First-principles data

Task: estimate the PET-MAD-S 1.6 (machine-learned potential) result for monoclinic In4Al3P6Sb (space group No. 8).
Answer: volume 24.5 A^3/atom

Task: estimate the LDA result for orthorhombic Zn3HgS3Te (space group No. 25).
Answer: volume 22.3 A^3/atom

Q: What does rSCAN give for zinc-blende MgSe?
A: The volume is 26.1 A^3/atom.

Q: What does LDA give for hexagonal NaAlSbH (space group No. 186)?
A: The volume is 21.1 A^3/atom.

Task: estimate the SevenNet-0 (machine-learned potential) result for monoclinic Ag2SiTe3 (space group No. 14).
Answer: volume 29.8 A^3/atom

Q: What does EAM (force field) give for tetragonal PtCo2Al (space group No. 119)?
A: The volume is 13.1 A^3/atom.

Task: estimate the LDA result for trigonal ScGaAl2N4 (space group No. 156) (uniaxial [0001] strain of -1%).
Answer: volume 11.3 A^3/atom

Task: estimate the vdW-DF2 result for monoclinic CuCdI3 (space group No. 12).
Answer: volume 37.7 A^3/atom

Q: What does r2SCAN give for tetragonal Ti2Rh (space group No. 139) ((100) in-plane biaxial strain of -1%)?
A: The volume is 15.0 A^3/atom.

Task: estimate the r2SCAN result for rhombohedral RbOsF6 (space group No. 166).
Answer: volume 16.5 A^3/atom

Task: estimate the LDA result for cubic Sc6Sn2N (space group No. 225).
Answer: volume 18.8 A^3/atom

Task: estimate the LDA result for MoPAs (space group Cmc21).
Answer: volume 15.2 A^3/atom

Task: estimate the rigid-ion Morse (force field) result for hexagonal ZrSiO4 (space group No. 186).
Answer: volume 24.4 A^3/atom
Experimentally, ZrSiO4 (I41/amd) has a volume of 10.90 Å³/atom (diffraction).

Task: estimate the EAM (force field) result for Co2PtNi (space group I4/mmm) (-1% biaxial strain in the (100) plane).
Answer: volume 11.7 A^3/atom

Task: estimate the PBEsol result for tetragonal CoNiZnGa (space group No. 119).
Answer: volume 11.5 A^3/atom

Q: What does PBEsol give for cubic In4SbBi3 (space group No. 215)?
A: The volume is 37.1 A^3/atom.

Q: What does PBEsol give for monoclinic Ba2Sb2O5 (space group No. 14)?
A: The volume is 17.4 A^3/atom.

Q: What does r2SCAN+D3(BJ) give for HfMo2O8 (space group P-3m1)?
A: The volume is 15.8 A^3/atom.

Task: estimate the AM05+U result for monoclinic Hf2NiS4 (space group No. 8).
Answer: volume 18.0 A^3/atom

Task: estimate the HSE06 result for orthorhombic Hf2N2Se (space group No. 71).
Answer: volume 17.3 A^3/atom

Q: What does PBEsol give for orthorhombic GaAl2B2N5 (space group No. 44)?
A: The volume is 8.6 A^3/atom.

Task: estimate the PBEsol result for tetragonal ordered MgSe0.2Te0.8 (space group No. 119).
Answer: volume 31.8 A^3/atom

Q: What does vdW-DF3-opt1 give for tetragonal TaSn (space group No. 139)?
A: The volume is 22.2 A^3/atom.

Q: What does r2SCAN give for rhombohedral Al7P5Sb2 (space group No. 160)?
A: The volume is 22.9 A^3/atom.